InLiCl4, 2D slab / PBE+D3(BJ) (remark: without LO-TO splitting) / highest optical phonon frequency at Γ: 342 1/cm
InAl3P4 in #215 / PET-OMAD-S (machine-learned potential) (remark: without LO-TO splitting) / highest optical phonon frequency at Γ: 420 1/cm
high-temperature clinoenstatite (magnesium metasilicate), +0.5% axial strain in the [100] direction / GGA-PBE (remark: without LO-TO splitting) / highest optical phonon frequency at Γ: 1032 1/cm; vs experiment: unstrained MgSiO3 (R-3): highest zone-centre phonon 802 cm⁻¹ (powder, 293 K, Raman spectroscopy)
HfSe2, sheet, +2.4% uniaxial strain in its plane, at right angles to a shortest lattice vector, other dimensions held / LDA (remark: without LO-TO splitting) / highest optical phonon frequency at Γ: 222 1/cm
Bi4Sb in #139 / PBE+D3 (remark: without LO-TO splitting) / highest optical phonon frequency at Γ: 76 1/cm
cubic perovskite yttrium orthoaluminate, at a pressure of 2.5 GPa / GGA-PBEsol (remark: without LO-TO splitting) / highest optical phonon frequency at Γ: 823 1/cm
Bi2Mg2Ca in #164, biaxially strained by +1% in the (0001) plane / WC (remark: without LO-TO splitting) / highest optical phonon frequency at Γ: 231 1/cm
PZT 50/50 in #99 / GGA-PBEsol (remark: without LO-TO splitting) / highest optical phonon frequency at Γ: 763 1/cm
wurtzite cadmium selenide in #186 / GGA-PBE (remark: without LO-TO splitting) / highest optical phonon frequency at Γ: 175 1/cm
Fe3TiN in #221 / MACE-MPA-0 (machine-learned potential) (remark: without LO-TO splitting) / highest optical phonon frequency at Γ: 494 1/cm
BiCuTe2 in #156 / SevenNet-l3i5 (machine-learned potential) (remark: without LO-TO splitting) / highest optical phonon frequency at Γ: 176 1/cm
Ca3CTe in #221, -0.75% axial strain in the [001] direction / RPBE (remark: without LO-TO splitting) / highest optical phonon frequency at Γ: 340 1/cm
PtCo in #221 / revTPSS (remark: without LO-TO splitting) / highest optical phonon frequency at Γ: 223 1/cm
Al2RuCo in #123, +1.5% axial strain in the [001] direction / GGA-PBEsol (remark: without LO-TO splitting) / highest optical phonon frequency at Γ: 375 1/cm
HfGe2SiO8 in #3 / SevenNet-l3i5 (machine-learned potential) (remark: without LO-TO splitting) / highest optical phonon frequency at Γ: 792 1/cm
Sn2FeNaO6 in #15 / MACE-MPA-0 (machine-learned potential) (remark: not the ground state; without LO-TO splitting) / highest optical phonon frequency at Γ: 644 1/cm
BiTiO3 in R3m / MACE-MPA-0 (machine-learned potential) (remark: without LO-TO splitting) / highest optical phonon frequency at Γ: 454 1/cm
wurtzite aluminum nitride in #186 / r²SCAN+D4 (remark: without LO-TO splitting) / highest optical phonon frequency at Γ: 746 1/cm; vs experiment: AlN (F-43m): highest zone-centre phonon 646 cm⁻¹ (film, infrared spectroscopic ellipsometry)
SnAl2SrO6 in #146 / MACE-MPA-0 (machine-learned potential) (remark: without LO-TO splitting) / highest optical phonon frequency at Γ: 703 1/cm
zirconium disulfide, 2D slab, biaxial in-plane strain ε = +1.5% / GFN1-xTB (tight binding) (remark: without LO-TO splitting) / highest optical phonon frequency at Γ: 337 1/cm
NbBa2ScO6 in #123 / GGA-PBEsol (remark: without LO-TO splitting) / highest optical phonon frequency at Γ: 731 1/cm
Li3LaBi2 in P-3m1 / PBE+D3(BJ) (remark: without LO-TO splitting) / highest optical phonon frequency at Γ: 396 1/cm
SnTiBa2O6 in #225 / GGA-PBEsol (remark: without LO-TO splitting) / highest optical phonon frequency at Γ: 750 1/cm
phosphorus trioxide in #227 / CHGNet 0.3.0+D3(BJ) (machine-learned potential) (remark: without LO-TO splitting) / highest optical phonon frequency at Γ: 623 1/cm
In2Cd3GeO8 in #8 / MACE-MPA-0 (machine-learned potential) (remark: without LO-TO splitting) / highest optical phonon frequency at Γ: 639 1/cm
AlCuCoTa in #99 / PET-OMat-S (machine-learned potential) (remark: without LO-TO splitting) / highest optical phonon frequency at Γ: 316 1/cm
PdNiIn2Sn4 in P-3m1 / vdW-DF-C09 (remark: without LO-TO splitting) / highest optical phonon frequency at Γ: 199 1/cm
Be3CaO4 in #190 / GGA-PBE (remark: without LO-TO splitting) / highest optical phonon frequency at Γ: 1014 1/cm
Ni3S2 in R32, +3% biaxial strain in the (0001) plane, other dimensions held / GGA-PBE (remark: without LO-TO splitting) / highest optical phonon frequency at Γ: 301 1/cm; vs experiment: unstrained Ni3S2 (R32): highest zone-centre phonon 351 cm⁻¹ (Raman)
SiGe in #156 / GFN1-xTB (tight binding) (remark: without LO-TO splitting) / highest optical phonon frequency at Γ: 437 1/cm; vs experiment: Si0.5Ge0.5 (diamond-type random alloy, Fd-3m): highest zone-centre phonon 490 cm⁻¹ (film, 300 K, Raman scattering)
CdPbS2 in R3m, on the lattice of CdHgS2 / PET-OMAD-S (machine-learned potential) (remark: without LO-TO splitting) / highest optical phonon frequency at Γ: 333 1/cm
In2AlAsSb2 in Imm2, -4.5% biaxial strain in the (001) plane / GGA-PBE (remark: without LO-TO splitting) / highest optical phonon frequency at Γ: 328 1/cm